Simulation summary

Formula, Symmetry, Functional, Formation energy [eV per atom], lab value
NaPtO(SO4), C2/c, r2SCAN, -1.31, -
Rh3ZnGa2, P-3m1, r2SCAN, -0.72, -
Sr2PdSi, R3m, r2SCAN+rVV10, -0.59, -
PtAu15, P-6m2, r2SCAN, 0.01, -
Nd2Ta2O7Cl2, C2/m, r2SCAN, -3.28, -
LaNiIr2Al4, R-3m, r2SCAN, -0.83, -
Y2ZnTiO6, P2_1/c, r2SCAN, -3.30, -
CaAg(SO4)2, P-1, r2SCAN, -1.67, -
C18H18Cl2N2O2, P-1, r2SCAN+rVV10, -0.17, -
TlZnAsSe3, P2_1/m, r2SCAN+rVV10, -0.41, -
cesium calcium bromide, I4/mcm, r2SCAN+rVV10, -2.26, -
Mg8PdPt2, Immm, r2SCAN, -0.56, -
EuPa2O6, P-3m1, r2SCAN, -3.87, -
Ni2Rh5, I4/mmm, r2SCAN, 0.03, -
Ni2NbSn, P6_3/mmc, r2SCAN, -0.24, -
ScTiIr, P-62m, r2SCAN, -0.81, -
AcCoRuO6, P312, r2SCAN+U, -1.90, -
Mg3Ag4Zn, I4/mmm, r2SCAN, -0.17, -
Cu2NiSn, P4/mmm, r2SCAN, 0.00, "Cu2NiSn (alloy, Fm-3m): formation enthalpy -56.39 kJ/mol (298 K, tin solution drop calorimetry)"
Ca2Pd5Cu2Ag, P4/mbm, r2SCAN, -0.43, -
Y6ScIn2, C2/m, r2SCAN, -0.27, -
Y2Ni4AlSi3, P-4m2, r2SCAN, -0.83, -
ScPd8In2, C2/m, r2SCAN, -0.59, -
K5U2O4F9, C2/c, r2SCAN, -3.34, -